| Formula | Symmetry | Case | Functional | Remark | Result | experimental value |
|---|---|---|---|---|---|---|
| titanium dioxide-II | Pbcn, no. 60 | - | Buckingham (force field) | without LO-TO splitting | highest Γ-point phonon frequency 844 cm^-1 | TiO2 (rutile, P42/mnm): highest zone-centre phonon 826 cm⁻¹ (Raman) |
| tetragonal copper thallium indium selenide Cu2TlInSe4 | I-4, no. 82 | uniaxially strained by -2.4% along [001] | GGA-PBE | - | unit-cell parameter a 5.966 Å; c-axis lattice parameter 11.64 Å; mass density 6.107 g cm⁻³; mean nearest-neighbour distance 2.503 Å; min. Cu–1NN distance 2.436 Å; distance from Cu to its farthest first-shell neighbor 2.445 Å | - |
| tetragonal intermetallic TiCu2Al | P4/mmm, no. 123 | - | GGA-PBE | - | density of states within about 0.2 eV of the Fermi energy 0.891 states/eV per atom; Fermi velocity averaged over the Fermi surface 3.268 10⁵ m/s; isotropic shear modulus μ (Hill approximation) 49.11 GPa; Hill-averaged Young's modulus 130.2 GPa; C11 194.4 GPa; C12 68.46 GPa | - |
| Mg2AuCu3 | R-3m | - | SevenNet-l3i5 (machine-learned potential) | - | enthalpy of formation -0.23 eV per atom | - |
| gamma-gallium selenide | R3m, no. 160 | - | GW (G0W0@PBE) | - | calculated E_gap 1.96 eV | band gap 2.0 eV |
| cubic intermetallic Au3Al | Pm-3m, no. 221 | - | GGA-PBEsol | - | density of states within about 0.2 eV of the Fermi energy 0.323 states/eV per atom; Fermi velocity averaged over the Fermi surface 10.84 10⁵ m/s; isotropic shear modulus μ (Hill approximation) 25.96 GPa; Hill-averaged Young's modulus 73.90 GPa; C11 184.3 GPa; C12 149.5 GPa | - |
| tetragonal CaBiS2F | P4/nmm, no. 129 | cell parameters taken from SrBiS2F | PBE+D3(BJ) | without LO-TO splitting | highest Γ-point phonon frequency 368 cm^-1 | - |
| inverse perovskite Ba3PbO | - | -0.8% (001) biaxial strain | MACE-MPA-0 (machine-learned potential) | - | E_strain 0.949 meV atom⁻¹; average of the two in-plane principal stresses (tension taken as positive) -0.572 GPa | - |
| orthorhombic ordered Si0.5Ge0.5 | Imm2, no. 44 | +1% biaxial (010) strain at constant perpendicular cell length | Tersoff (force field) | - | E_strain 2.783 meV atom⁻¹; average of the two in-plane principal stresses (tension taken as positive) 2.050 GPa | - |
| hexagonal ordered Sn0.5Si0.5C | P63mc, no. 186 | uniaxially strained by +0.75% along [11-20] | DFT-LDA | - | electron band mass 0.36 m0 | - |
| tetragonal CuAlSiSe4 | I-4, no. 82 | +3% (001) biaxial strain | PET-OMat-S (machine-learned potential) | - | volume per atom 24.0 Å³ per atom | - |
| orthorhombic potassium niobate | - | - | revPBE | - | calculated direct band gap 2.857 eV | - |